We ran rVV10 on Sn2Ge2S3Te [Pm] and found that its computed bandgap is 0.5 eV. We ran PBEsol+D3(BJ) on Sn3Ge4C [P3m1] (+2% uniaxial strain along [0001]) and found that its computed bandgap is 0.0 eV. We ran HSE06 on LiYTe2 [P4/mmm] and found that its computed bandgap is 0.5 eV. When BaAu2P4 [Fddd] is calculated with evGW0@r²SCAN (remark: doubtful: the k-points may have missed a band edge, or a crossing of bands), the computed bandgap is 0.8 eV. We ran PBEsol on La2Au3Zn [Pmm2] and found that its computed bandgap is 0.0 eV. We ran PBEsol0 on tetragonal BaO2 [I4/mmm] (+3.6% shear strain between [001] and [110]) and found that its computed bandgap is 4.4 eV. We ran HSE06 on LiZn2ScSe4 [I-42m] (on the lattice of LiZn2GaSe4) and found that its computed bandgap is 3.3 eV. We ran r²SCANh on Hg2SiSe4 [I-4] and found that its computed bandgap is 1.6 eV. When GeCu2O4 [Fddd] (+2% biaxial strain in the (110) plane) is calculated with HSE06, the computed bandgap is 3.2 eV. When YAuSe2 [R-3m] (on the lattice of YAuS2) is calculated with PBEsol, the computed bandgap is 1.1 eV. We ran MN15-L on Y2AlGaO6 [P21/c] and found that its computed bandgap is 6.4 eV. When Ga3Al2As3P2 [Cm] is calculated with evGW0@r²SCAN, the computed bandgap is 2.0 eV. When orthorhombic GeS [Pnma] is calculated with DD-RSH-CAM, the computed bandgap is 1.7 eV. Measurements on GeS (Pnma) find a band gap of 1.74 eV (orthorhombic, 4.2 K). We ran HSE06 on BaCa2Br6 [P-31m] (-1.2% uniaxial strain along [0001]) and found that its computed bandgap is 5.9 eV. We ran LDA on Bi2Ga2STe5 [R3m] and found that its computed bandgap is 0.0 eV. We ran r2SCAN on cubic CoGe and found that its computed bandgap is 0.0 eV. In experiments on it, the band gap is 0 eV (metallic, no gap).